DFT results

* Al4CoGd2Si2 [No. 139]: PET-OMat-S (machine-learned potential) lowest optical phonon at the zone centre (negative if imaginary) 79.14 cm⁻¹
* Sn2Pt5 [No. 123], -1% uniaxial strain along [110]: SG4 volume 17.2 Å³ per atom
* NiAs-type beryllium telluride [No. 194]: HSE06 density of states within about 0.2 eV of the Fermi level 0.091 states/eV per atom
* Ga2SeTe2 [No. 44], +0.75% uniaxial strain along [100]: PET-OMAD-S+D3(BJ) (machine-learned potential) volume 27.0 Å³ per atom
* In7P5As2 [No. 119]: r2SCAN lattice constant a 4.218 Å, lattice constant c 41.69 Å, density 4.962 g/cm³, mean distance to the nearest neighbour 2.574 Å, shortest distance from P to its first shell of neighbours 2.565 Å, longest distance from P to its first shell of neighbours 2.567 Å
* GaNi2Mo [No. 123]: rMS-RPBEl (remark: doubtful: it includes the strain energy of another functional's geometry) energy of formation -0.21 eV per atom
* RhMn2Se4 [No. 12], spins parallel: PBEsol net moment 0.78 μB per atom
* CuSr2O2I [No. 166]: r2SCAN shear modulus (Hill average) 20.37 GPa, Young's modulus (Hill average) 53.84 GPa, elastic constant C11 84.28 GPa, elastic constant C12 39.50 GPa, elastic constant C13 29.87 GPa
* Al5Cu2 [No. 139]: EAM (force field) volume 14.4 Å³ per atom
* C15 Fe2La: r2SCAN energy of formation 0.22 eV per atom
* Au3AsSSe3 [No. 8]: PBEsol mean distance from the Au site to its 4 nearest neighbours 2.519 Å
* Cr3BP [No. 63], on the lattice of Cr3CP: PBEsol mean distance to the nearest neighbour 2.027 Å, mean distance from the B site to its 6 nearest neighbours 1.982 Å
* Mn3Co2Pt3Ni4 [P2/m]: vdW-DF2 density of states within about 0.4 eV of the Fermi level 1.203 states/eV per atom, spin polarisation near the Fermi level 2.25 %, largest spin moment on one atom 3.260 μB
* CoPSe4 [No. 12]: r2SCAN+rVV10 energy of formation -0.23 eV per atom
* CrMo2Zr2C5 [No. 160], +2% uniaxial strain along [0001]: PBEsol net moment 0.18 μB per atom
* Hg2CdMgSe4 [No. 156], -3% biaxial strain in the (0001) plane: SOGGA volume 27.0 Å³ per atom
* CoW5 [No. 65]: BEEF-vdW density of states within about 0.2 eV of the Fermi level 0.814 states/eV per atom, spin polarisation near the Fermi level -29.30 %, largest spin moment on one atom 1.345 μB
* PdBaSe2O6 [No. 15]: LMBJ calculated smallest direct gap 2.612 eV
* Zn2Pt5Nb [No. 139], -2% biaxial strain in the (001) plane: r2SCAN strain normal to the (001) plane 2.615 %
* AsOF [No. 4]: PET-MAD-S 1.6+D3(BJ) (machine-learned potential) volume 16.6 Å³ per atom
* silica (SiO2) [No. 4]: PBEsol volume 15.4 Å³ per atom [observed: SiO2 (P3221): volume 12.56 Å³/atom (diffraction)]
* Al2MgGeO6 [No. 164], -2.4% biaxial strain in the (0001) plane: GW (G0W0 from HSE06) calculated smallest direct gap 4.001 eV
* La2As4O8BrCl [No. 139]: MACE-MPA-0 (machine-learned potential) lowest optical phonon at the zone centre (negative if imaginary) -366.1 cm⁻¹
* α-UH2O4, +1% biaxial strain in the (100) plane: r2SCAN (remark: without LO-TO splitting) top optical phonon 3552 cm⁻¹